Calculated properties

GFN1-xTB (tight binding) run on B3 beryllium selenide, -2% biaxial strain parallel to (111) finished: volume = 16.4 Å³/atom
PET-OMat-S (machine-learned potential) run on Hf3Zr3GeSi2 in P-62m, +0.5% biaxial strain in the (11-20) plane finished: volume = 19.7 Å³/atom
PET-MAD-S 1.6 (machine-learned potential) run on Ru2B3 in No. 194 finished: volume = 9.4 Å³/atom; vs measured: volume 9.36 Å³/atom (diffraction)
PBEsol run on VSi in No. 198 finished: volume = 12.9 Å³/atom
PBEsol run on VSnS4 in No. 82 finished: volume = 24.8 Å³/atom
MACE-MPA-0 (machine-learned potential) run on Zn2GaPN4 in No. 82 finished: volume = 10.9 Å³/atom
PBEsol run on HfTaZr in No. 129 finished: volume = 20.2 Å³/atom
OFR2 run on Nb5W4 in No. 139 finished: volume = 16.7 Å³/atom
r2SCAN run on CoTl2 in No. 70 finished: volume = 21.0 Å³/atom
r²SCAN+rVV10 run on C2H6Br5SeTa in Cmc21, -0.8% biaxial strain in the (100) plane finished: volume = 19.3 Å³/atom
WC run on Pb2AlTaO6 in No. 225 finished: volume = 12.0 Å³/atom
r²SCAN0 run on BeAg2HfS4 in No. 121 finished: volume = 21.2 Å³/atom
PET-OMAD-S (machine-learned potential) run on PX-phase lead titanium oxide, at 20 gigapascals finished: volume = 11.9 Å³/atom; vs measured: PbTiO3 (I4/m) at ambient pressure: volume 14.65 Å³/atom (293 K, diffraction)
PBEsol run on CsLaTi2O6 in No. 123 finished: volume = 12.4 Å³/atom
PET-OMat-S (machine-learned potential) run on Hf4Ni7Ge6 in Im-3m, at 2.5 GPa finished: volume = 14.3 Å³/atom
PET-OMat-S (machine-learned potential) run on BaBiCuS2Se in Cmcm finished: volume = 26.0 Å³/atom
PBEsol run on Hf2ZrTaO8 in No. 25 finished: volume = 20.2 Å³/atom
PBEsol run on InAl2As3 in No. 44, ε_[001] = -1%, uniaxial finished: volume = 24.4 Å³/atom
r2SCAN run on Au4Zn2Al in No. 139, +2.4% biaxial strain parallel to (001) finished: volume = 17.1 Å³/atom
PBEsol run on PbMn2F6 in No. 162, non-spin-polarized finished: volume = 13.3 Å³/atom
PBEsol run on Nb4Co3Ni3Cu2 in No. 6 finished: volume = 12.6 Å³/atom
HSE06 run on Sc2S3 in Fddd, at 1.5 GPa finished: volume = 20.8 Å³/atom
SevenNet-l3i5 (machine-learned potential) run on Y3InN in No. 221 finished: volume = 22.5 Å³/atom
PBEsol run on BaHfSb2O8 in No. 12, -1.5% biaxial strain parallel to (001) finished: volume = 16.5 Å³/atom